Simulation summary

Experimentally, WSi2 (I4/mmm) has a highest zone-centre phonon of 450 cm⁻¹ (film, Raman scattering). We ran GGA-PBEsol on C11b WSi2 (-1.5% (001) biaxial strain) (remark: without LO-TO splitting) and found that its highest Γ-point phonon frequency is 442 cm⁻¹.